First-principles data

Formula, Space group, Case, Functional, Result, experiment
Sc5Rh4Cu, P4/mmm, +1.5% shear strain between [100] and [001], MACE-MPA-0 (machine-learned potential), energy relative to the unstrained cell 0.590 meV/atom; shear stress 0.746 GPa, -
C₆H₉FO₄, No. 19, under an applied pressure of 6 GPa, r2SCAN+D3(BJ), lattice constant a 6.956 Å; lattice constant b 7.655 Å; lattice constant c 10.49 Å; density 1.952 g/cm³; mean distance to the nearest neighbour 1.124 Å; shortest distance from H to its first shell of neighbours 0.985 Å, "C6H9FO4 (P212121): a = 7.357, b = 8.286, c = 11.789 Å (150 K, diffraction, on the paper's own axes)"
InGeSb, No. 8, -, r²SCAN, bulk modulus 41 GPa, -
Mg₂PbCl₆, No. 162, (0001) plane strained biaxially by +1.5%, HSE, lattice constant a 6.594 Å; lattice constant c 6.142 Å; density 3.364 g/cm³; mean distance to the nearest neighbour 2.565 Å; shortest distance from Mg to its first shell of neighbours 2.519 Å; longest distance from Mg to its first shell of neighbours 2.519 Å, -